Computed values

compound & symmetry & case & experiment & theory & formation energy [eV/atom] \\
\hline
Li4Ni3Ti3O7(TeO6)(TeO3) & Cm & - & - & r2SCAN+U & -2.13 \\
Sc$_{3}$Zr$_{5}$N$_{8}$ (scandium zirconium nitride) & R$\bar{3}$m, No. 166 & - & - & r2SCAN & -2.06 \\
YMgPd & P-62m & - & - & r2SCAN & -0.69 \\
MgPd7Se16O40 & P-1 & - & - & HSE06+D3 & -0.73 \\
Cd1 Cu2 S1 Sn1 Te3 & Cm, No. 8 & - & - & r2SCAN & -0.32 \\
intermetallic SrNd$_{63}$ & Fm$\bar{3}$m, No. 225 & - & - & r2SCAN & 0.02 \\
Ca1 O8 Si3 Zn1 & P$\bar{1}$, No. 2 & - & - & r2SCAN & -2.91 \\
PbY$_{2}$I$_{2}$ (lead yttrium iodide) & R$\bar{3}$m, No. 166 & - & - & r2SCAN+rVV10 & -1.26 \\
Ag1 Ga1 Se1 Te1 & Cc, No. 9 & - & - & r2SCAN+rVV10 & -0.40 \\
BaAg$_{7}$Au$_{8}$F$_{32}$ (barium silver gold fluoride) & I422, No. 97 & - & - & PBE0 & -1.32 \\
intermetallic RbAg$_{4}$Cd$_{8}$ & I4/mmm, No. 139 & - & - & r2SCAN & -0.04 \\
K3Ca2TaO6 & C2/m & - & - & r2SCAN & -2.72 \\
intermetallic Li$_{2}$BaBi$_{2}$ & I4/mmm, No. 139 & - & - & HSEsol & -0.81 \\
Ag3CdSi2AsSe5 & P1 & no spin & - & r2SCAN+rVV10 & -0.30 \\
tetragonal perovskite NaTaO$_{3}$ & - & - & NaTaO3 (orthorhombic perovskite, Pnma): formation enthalpy = -1378 kJ/mol, or -2.856 eV/atom (powder, 298 K, oxide melt solution calorimetry with thermochemical cycle) & r2SCAN+rVV10 & -2.94 \\
BaCaTi$_{2}$O$_{6}$ (barium calcium titanium oxide) & Amm2, No. 38 & - & - & r2SCAN+rVV10 & -3.47 \\
AgBiTe (silver bismuth telluride) & C2/m, No. 12 & - & - & r2SCAN+rVV10 & 0.01 \\
RbBeBr$_{3}$ (rubidium beryllium bromide) & C2/m, No. 12 & - & - & r2SCAN+rVV10 & -1.54 \\
Al2BiSb & I-42d & - & - & HSE06+D3 & -0.05 \\
Se1 Te2 Zn3 & Cc, No. 9 & - & - & r2SCAN+rVV10 & -0.62 \\
rocksalt TiC & - & no spin & TiC (NaCl type, Fm-3m): formation enthalpy = -184.1 kJ/mol (298 K) & r2SCAN & -0.98 \\
Cu$_{5}$Nb$_{24}$S$_{40}$ (copper niobium sulfide) & Cm, No. 8 & - & - & r2SCAN & -1.18 \\
FeCo2Al4 & I4/mmm & - & - & r2SCAN & -0.33 \\
Cs$_{2}$Se (cesium selenide) & Pnma, No. 62 & - & - & r2SCAN+rVV10 & -1.32 \\
Sc$_{11}$Ga$_{20}$ReO$_{48}$ (scandium gallium rhenium oxide) & F222, No. 22 & - & - & r2SCAN & -2.59 \\
Ba$_{3}$Sn$_{2}$O$_{7}$ (barium tin oxide) & I4/mmm, No. 139 & - & - & r2SCAN+rVV10 & -2.64 \\
Zr4Rh2N & Fd-3m & - & - & r2SCAN & -1.11 \\
intermetallic Ti$_{2}$VMo$_{2}$ & I4/mmm, No. 139 & - & - & r2SCAN & -0.03 \\
CuZn2GaTe4 & I-42m & - & - & r2SCAN & -0.45 \\
CsSmZnTe3 & Cmcm & - & - & r2SCAN & -1.33 \\
Y$_{3}$ScO$_{6}$ (yttrium scandium oxide) & R$\bar{3}$, No. 148 & - & - & r2SCAN+rVV10 & -3.92 \\
LaAgSb$_{2}$ (lanthanum silver antimonide) & P4/nmm, No. 129 & - & - & r2SCAN+rVV10 & -0.86 \\